Crystal	Case	Theory	Cell volume per atom [Å3/atom]	expt.
antifluorite potassium telluride	(110) in-plane biaxial strain of +0.5%	MACE-MPA-0 (machine-learned potential)	46.7	unstrained K2Te (Fm-3m): volume 45.15 Å³/atom (diffraction)